DFT results

crystal, symmetry, system, lab value, method, remark, maximum zone-center phonon frequency (no LO-TO splitting) [cm⁻¹]
Ga3In2Bi5, I-4m2, +1.6% biaxial strain in the (100) plane, -, r²SCAN, without LO-TO splitting, 181
Ir2Nb3Ti3, R32, -, -, PBEsol, without LO-TO splitting, 332
NbTaMg4N6, Cm, -, -, r²SCAN, without LO-TO splitting, 852
W3Ti3Ge2Si, P-62m, -, -, MACE-MPA-0 (machine-learned potential), without LO-TO splitting, 490
CuPtLa2, Amm2, -, -, PBEsol, without LO-TO splitting, 136
VCu3, Pm-3m, on the lattice of VIr3, -, MACE-MPA-0 (machine-learned potential), without LO-TO splitting, 163
Al2SrO4, Fd-3m, -, -, r²SCAN, without LO-TO splitting, 780
Ga2CdO4, P-42m, (001) plane strained biaxially by +1.2%, -, r2SCAN+D4, without LO-TO splitting, 685
Heusler AlPd2Zr, Fm-3m, -, -, r²SCAN, without LO-TO splitting, 242
RbCuTe, P-6m2, -, -, PET-OMat-S (machine-learned potential), without LO-TO splitting, 155
GeSi4C4Sn, I-4, +1.5% uniaxial deformation along [001], -, PBEsol, without LO-TO splitting, 756
SnLiKS2, C2/m, P = 1 GPa, -, PET-MAD-S 1.6+D3(BJ) (machine-learned potential), without LO-TO splitting, 478
Zn2PtTa, P4mm, -, -, HSE06, without LO-TO splitting, 201
CsCl-type LaIn, Pm-3m, -, -, PBEsol, without LO-TO splitting, 104
CdSiF6, R-3, -, -, PBEsol, without LO-TO splitting, 701
PbMg2GeP4, I-4, at the lattice parameters of Mg2PbGeAs4, -, PBEsol, without LO-TO splitting, 316
Al2InSe3, C2/m, at the lattice parameters of InAl2Te3, -, rVV10, without LO-TO splitting, 354
Ca3PbS4, P4/mmm, -, -, LDA, without LO-TO splitting, 281
TiPb, Cmcm, -, -, HSE06, without LO-TO splitting, 268
CuMg3S3Se, Cm, at the lattice parameters of Mg3CdS3Se, -, r²SCAN, without LO-TO splitting, 324
InAu2Sb, R-3m, -, -, HSE06, without LO-TO splitting, 116
Cd2HgBe2S5, R3m, -, -, PBEsol, without LO-TO splitting, 624
Mo4GaC2As, P-6m2, -, -, PET-OMAD-S (machine-learned potential), without LO-TO splitting, 616
orthorhombic CuGeO3, -, -, "highest zone-centre phonon 880 cm⁻¹ (orthorhombic, powder, 300 K, FT-Raman spectroscopy)", rVV10, not the ground state; without LO-TO splitting, 756
CuNiSr2Sb2, P-6m2, -, -, PBEsol, without LO-TO splitting, 216
Ni2AlMo3, P3m1, -, -, PET-OMat-S (machine-learned potential), without LO-TO splitting, 360
AuCuSb, F-43m, on the lattice of AuSnSb, -, PET-OMat-S (machine-learned potential), without LO-TO splitting, 67
PbSr2Se3, P-3m1, -, -, PBEsol, without LO-TO splitting, 179
MnFeAl, P4/nmm, -, -, PBEsol, without LO-TO splitting, 360
ordered Cs0.25K0.75Cl, Cmmm, (010) plane strained biaxially by +1.5%, -, PET-OMAD-S (machine-learned potential), without LO-TO splitting, 152
ScMoN3, Ama2, +1.5% biaxial strain in the (100) plane, -, HSE06, without LO-TO splitting, 950
WIrTiAl, F-43m, -, -, optB88-vdW, without LO-TO splitting, 308